Simulation summary

Calculations on Al₂Ga₄PN₅ (space group C2) with PBEsol yield a V/N of 12.4 Å3/atom.
With PET-MAD-S 1.6 (machine-learned potential), we obtain for ReSTe (space group F-43m) a V/N of 21.3 Å3/atom. Measurements on it find a volume of 21.11 Å³/atom (296 K, diffraction).
Calculations on NbZrC₂ (space group R-3m) with r2SCAN yield a V/N of 12.1 Å3/atom.
Calculations on Sn₃GeSi₂N₈ (space group Pm) with PBEsol yield a V/N of 13.7 Å3/atom.
Calculations on Cd₆S₅Se (space group P1) with r2SCAN yield a V/N of 26.0 Å3/atom.
With revPBE, we obtain for ZnCdSeS (space group R3m) a V/N of 25.9 Å3/atom.
Calculations on Ni2AgIn (space group P-6m2) with PET-OMat-S (machine-learned potential) yield a V/N of 16.6 Å3/atom.
With PBE+D3(BJ), we obtain for BiCdO₂Cl (space group P2₁/m) a V/N of 19.1 Å3/atom. As measured, it has a volume of 18.65 Å³/atom (293 K, diffraction).